Simulation summary

We ran HSE06 on PdGeTeO6 (C2) and found that its calculated band gap is 1.90 eV.

When Cs2ThCl6 (P-3m1) is calculated with HSE06, the calculated band gap is 6.34 eV.

We ran r²SCAN+U on Mn5F6 (P-31m) and found that its calculated band gap is 0.30 eV.

We ran HSE06 on SrGe2O5 (Cmce) and found that its calculated band gap is 4.16 eV.

We ran r2SCAN on KFeS2 (R-3c) and found that its calculated band gap is 1.52 eV. Experimentally, KFeS2 (C2/c) has a band gap of 0.35 eV.

When LiAu5O8 (P-4m2) is calculated with r2SCAN, the calculated band gap is 1.03 eV.

We ran HSE06 on Li2Cu2O3 (Immm) and found that its calculated band gap is 3.38 eV.

We ran r2SCAN on AgBiS2 (I41/amd) and found that its calculated band gap is 0.40 eV. Experiment gives AgBiS2 (alloy, Fm-3m) a band gap of 0.98 eV (295 K, UV-Vis-NIR absorption).